Calculated properties

| Compound | Symmetry | System | Functional | Remark | Result | experimental value |
|---|---|---|---|---|---|---|
| Co<sub>6</sub>TaTi | P4/mmm, #123 | - | GGA-PBE | - | density of states within about 0.4 eV of the Fermi level 1.051 states/eV per atom; spin polarisation near the Fermi level -55.02 %; largest spin moment on one atom 1.073 μB | - |
| MoNbN<sub>2</sub> | P-3m1, #164 | substitutional tungsten impurity at the molybdenum site (WMo), 1 in 8 | LAK | - | density of states within about 0.4 eV of the Fermi level 0.419 states/eV per atom | - |
| PtS2 | P-3m1 | sheet, 1 layer | HSEsol | - | computed band gap 2.71 eV | PtS2 (P-3m1): optical gap = 1.6 eV (nanostructure, 1 layer) |
| ordered HgSe<sub>0.5</sub>S<sub>0.5</sub> | P-4m2, #115 | - | HSE | doubtful: it includes the strain energy of another functional's geometry | energy of mixing from HgSe and HgS in the F-43m structure 9.838 meV/atom | - |
| BiAuTe<sub>4</sub> | P2/m, #10 | - | AM05 | doubtful: it includes the strain energy of another functional's geometry | formation energy -0.09 eV/atom | - |
| SnHfScKO<sub>6</sub> | Pm, #6 | - | GGA-PBE | - | formation energy -2.55 eV/atom | - |
| ReTaS<sub>2</sub>Te<sub>2</sub> | Imm2, #44 | (110) face, 15.3 Å film | GGA-PBE | - | density of states within about 0.2 eV of the Fermi level 0.450 states/eV per atom | - |
| Mg<sub>3</sub>Li<sub>2</sub>As<sub>2</sub>S | P4/mmm, #123 | neutral vacant magnesium site (VMg) (6-fold site), 32-atom cell | GGA-PBE | - | density of states within about 0.4 eV of the Fermi level 0.317 states/eV per atom | - |
| Sn<sub>2</sub>SiGeO<sub>8</sub> | Immm, #71 | - | LAK | - | computed widest gap near the Fermi level 2.593 eV; computed gap between filled and empty levels 2.593 eV | - |
| NbTaHfC<sub>3</sub> | I4mm, #107 | - | r2SCAN+D3(BJ)-ATM | - | formation energy -0.88 eV/atom | - |
| Ag<sub>2</sub>NaKSe<sub>2</sub> | Cm, #8 | - | SevenNet-0 (machine-learned potential) | - | shear modulus (Hill average) 6.36 GPa; Young's modulus (Hill average) 16.88 GPa; highest zone-centre vibration of the computed cell 217.6 cm⁻¹ | - |
| monoclinic GaAlO<sub>3</sub> | C2/m, #12 | - | SevenNet-0 (machine-learned potential) | - | formation energy -2.45 eV/atom | - |
| Cu3Au-type AuAg<sub>3</sub> | - | - | GGA-PBEsol | - | computed band gap 0.00 eV | - |
| SrAl2Si2 | P-3m1 | neutral Sr vacancy, 30-atom cell, from the pure elements | GGA-PBEsol | - | formation energy 3.58 eV | - |
| Ag<sub>3</sub>Mg | Imm2, #44 | - | EAM (force field) | doubtful: it relaxed to a cell whose proportions differ from the given one's by over 8% | bulk modulus 87 GPa | - |
| S4VW | C2/m | - | r2SCAN+D3(BJ)-ATM | - | density of states within about 0.4 eV of the Fermi level 0.409 states/eV per atom | - |